r2SCAN+rVV10 gives SnSrBa2N (space group Cmcm, No. 63) an enthalpy of formation of -0.8 eV per atom.
r2SCAN predicts that K3P7S19 (space group P1, No. 1) has an enthalpy of formation of -0.5 eV per atom.
r2SCAN+U+rVV10 gives MnYO3 (space group P21/c, No. 14) an enthalpy of formation of -3.0 eV per atom.
r2SCAN gives Nb2SrO6 (space group Pmm2, No. 25) an enthalpy of formation of -3.1 eV per atom.
r2SCAN gives TiEu2BaO5 (space group Immm, No. 71) an enthalpy of formation of -3.3 eV per atom.
PBE predicts that Rb2CO3 (space group P63/mcm, No. 193) has an enthalpy of formation of -1.7 eV per atom. Experiment gives Rb2CO3 (P21/c) a formation enthalpy of -269.6 kcal/mol (298 K).
HSE06 gives LiAsO3 (space group R3c, No. 161) (nonmagnetic calculation) an enthalpy of formation of -1.5 eV per atom.
r2SCAN gives Ir2MnAl (space group P4/mmm) an enthalpy of formation of -0.7 eV per atom.
r2SCAN gives scheelite ThGeO4 an enthalpy of formation of -3.0 eV per atom.
r2SCAN+rVV10 predicts that Ag3AsS4 (space group I-42m) has an enthalpy of formation of -0.1 eV per atom.
r2SCAN gives RuMn2O4 (space group P41, No. 76) an enthalpy of formation of -1.6 eV per atom.
PBEsol gives Bi5Ti3Cs (space group P6/mmm, No. 191) an enthalpy of formation of -0.3 eV per atom.
HSE06 gives CuBiOSe (space group P4/nmm, No. 129) an enthalpy of formation of -0.7 eV per atom.
r2SCAN predicts that Cu3YTe3 (space group R-3, No. 148) has an enthalpy of formation of -0.6 eV per atom.
r2SCAN predicts that Os2Sc3B (space group Fd-3m, No. 227) has an enthalpy of formation of -0.2 eV per atom.
PBE predicts that Pb6Cs (space group Fm-3, No. 202) has an enthalpy of formation of 0.0 eV per atom.
r2SCAN predicts that MnCd3Se4 (space group I-42m, No. 121) has an enthalpy of formation of -0.8 eV per atom.
PBE predicts that Ti3Ge (space group Pm-3n, No. 223) has an enthalpy of formation of -0.4 eV per atom.
r2SCAN predicts that Ga5Co2Mn (space group P42/m, No. 84) has an enthalpy of formation of -0.2 eV per atom.
r2SCAN predicts that Mn2FeNbO6 (space group R3) has an enthalpy of formation of -2.2 eV per atom.
HSE06 gives ordered Ba0.5Sr0.5MoO4 (space group P-3m1, No. 164) an enthalpy of formation of -2.5 eV per atom.
r2SCAN+rVV10 predicts that PbTl2F6 (space group Fm-3m, No. 225) has an enthalpy of formation of -2.1 eV per atom.
r2SCAN predicts that CuTe (space group Cmcm, No. 63) has an enthalpy of formation of 0.0 eV per atom. When CuTe (Pmmn) is measured, the formation enthalpy is -23.19 kJ/mol, or -0.1202 eV/atom (powder, 298 K, high-speed emf).
r2SCAN predicts that ordered Ti3In0.5Al0.5N (space group P4/mmm, No. 123) has an enthalpy of formation of -1.0 eV per atom.